r²SCAN predicts that monoclinic Lu2OS2 (P21/c, no. 14) has a cell volume per atom of 18.3 Å3/atom.

rev-vdW-DF2+SOC predicts that MnIr3O8 (R-3m) has a magnetic moment of 0.20 μB/atom.

r²SCAN predicts that orthorhombic TiNb5NiPt (Pmm2, no. 25) (biaxial ε∥ = +1.5%, (100) plane) has a computed Eg of 0.00 eV.

PBEsol gives hexagonal CuCo7 (P-6m2, no. 187) a density of states within about 0.2 eV of the Fermi energy of 0.731 states/eV per atom, a spin polarization near the Fermi level of -54.81 % and a largest atomic spin magnetic moment of 1.647 Bohr magnetons.

HSE06 predicts that orthorhombic Lu3NbO7 (Pnma, no. 62) has a computed Eg of 4.54 eV. When Lu3NbO7 (alloy, Fm-3m) is measured, the band gap is 3.8 eV (absorption edge in optical transmission).

HSEsol predicts that ZrCo5 (P6/mmm) has a density of states within about 0.2 eV of the Fermi energy of 0.459 states/eV per atom, a spin polarization near the Fermi level of -19.00 % and a largest atomic spin magnetic moment of 1.982 Bohr magnetons.

r2SCAN+D3(BJ) gives Zr3S2Se2Te2 (P3m1) (P3m1 order with 18% unlike pairs) a ΔEf of -1.31 eV/atom.

HSE06 gives trigonal Pd2AuCuSn4 (P-3m1, no. 164) a bulk modulus B of 99 GPa.

r²SCAN gives B11 TiAg (P4/nmm, no. 129) (-1.6% strain applied along the [110] axis) a cell volume per atom of 17.1 Å3/atom. When unstrained TiAg (P4/mmm) is measured, the volume is 17.17 Å³/atom (diffraction).

r²SCAN gives hexagonal Ti3C2Si (P63/mmc, no. 194) (sheared by +0.75% between the [11-20] and [0001] axes) a density of states within about 0.4 eV of the Fermi energy of 0.301 states/eV per atom, a strain energy of 0.326 meV per atom and a shear stress σs of 1.178 GPa.

PET-OMAD-S (machine-learned potential) predicts that Li2CaAg2Bi2 (R-3m) has a cell volume per atom of 22.4 Å3/atom.

r²SCAN gives a sheet of WCrO6 (on the lattice of WMoO6) (remark: doubtful) an IP of 9.30 eV.